Calculated properties

crystal; symmetry; case; method; remark; result; experiment
NaInSe2; R-3m; -1.2% (0001) biaxial strain; SevenNet-l3i5 (machine-learned potential); -; atomic volume 24.4 A^3/atom; unstrained NaInSe2 (R-3m): volume = 23.79 Å³/atom (diffraction)
PdBi; P63/mmc; -; PBEsol; without LO-TO splitting; highest Γ-point phonon frequency 184 cm⁻¹; -
hexagonal ZnTe; P63mc; -2.4% (0001) biaxial strain; PET-MAD-S 1.6 (machine-learned potential); -; atomic volume 27.5 A^3/atom; unstrained ZnTe (P63mc): volume = 27.59 Å³/atom (diffraction)
ScGaPAs; P3m1; -; r²SCAN; -; computed smallest direct gap 1.445 eV; -
ordered RbI0.25Cl0.75; Pm-3m; -; PBEsol0; doubtful: it includes the strain energy of another functional's geometry; energy of mixing ΔE_mix (reference states: RbCl and RbI, both in space group Fm-3m) 43.86 meV per atom; -
2H-AgInO2; P63/mmc; -; PBEsol; -; compression modulus 124 GPa; -
RuAgCu2; P3m1; -; PBEsol; -; "length of lattice vector a 2.652 Å; lattice parameter c 8.761 Å; ρ 10.45 g cm⁻³; avg. NN distance rNN 2.569 Å"; -
Zr2TiC3; P-3m1; -; PBEsol; doubtful; ħω_p,ab 3.223 eV; -
fluorite SiO2; -; -; PBEsol; -; "ρ 4.214 g cm⁻³; avg. NN distance rNN 1.974 Å; length of lattice vector a 4.558 Å; shortest Si nearest-neighbor distance 1.974 Å"; SiO2 (hexagonal): density = 2650 kg/m³ (298 K)
ordered Ga0.5Al0.5P; P-4m2; -; LDA; -; atomic volume 20.1 A^3/atom; -
chalcopyrite-type LiPN2; -; uniaxial strain ε = -1% along [100]; PBEsol; -; atomic volume 9.2 A^3/atom; unstrained LiPN2 (I-42d): volume = 9.31 Å³/atom (diffraction)
BInN2; I-42d; -; r²SCAN; doubtful; hole conductivity effective mass (directional harmonic mean) 0.485 m_e; -
BPSe4; I-4; -; PBEsol; -; electron effective mass m* 0.84 m_e; -
zinc blende AlSb; -; uniaxial strain ε = +1.5% along [110]; GW (G0W0 from PBE); -; computed smallest direct gap 2.218 eV; unstrained AlSb (zincblende, F-43m): smallest direct gap = 2.22 eV (298 K, electroreflectance)
NaCl-type CaTe; -; under an applied pressure of 1.5 GPa; LDA; -; computed smallest direct gap 2.414 eV; -
A15 V3Pt; Pm-3n; -; r²SCAN; -; "length of lattice vector a 4.783 Å; ρ 10.56 g cm⁻³; avg. NN distance rNN 2.462 Å"; a = 4.817 Å (X-ray powder diffraction)
NaCl-type SrSe; -; uniaxial strain ε = +1.5% along [001]; PBE; doubtful; electron effective mass m* 0.37 m_e; -
Nb2W2CN; P4mm; -; r²SCAN; -; atomic volume 12.7 A^3/atom; -
ScInN2; R-3m; -; MACE-MPA-0 (machine-learned potential); -; atomic volume 12.2 A^3/atom; -
zinc-blende InAs; F-43m; -; PBE; -; atomic volume 29.5 A^3/atom; volume = 27.79 Å³/atom (diffraction)
3C-SiC; -; -; LDA; doubtful: it includes the strain energy of another functional's geometry; energy difference ΔE with respect to the wurtzite phase -2.29 meV per atom; -
rutile GeO2; -; under an applied pressure of 8 GPa; HSE06@PBE; -; computed smallest direct gap 3.859 eV; GeO2 (rutile, P42/mnm) at ambient pressure: band gap = 4.68 eV (10 K, optical absorption)
AuAgLi2; Fm-3m; -; LDA; -; atomic volume 14.1 A^3/atom; -
AlBP2; P3m1; +1% (11-20) biaxial strain; PET-OMat-S (machine-learned potential); -; atomic volume 16.4 A^3/atom; -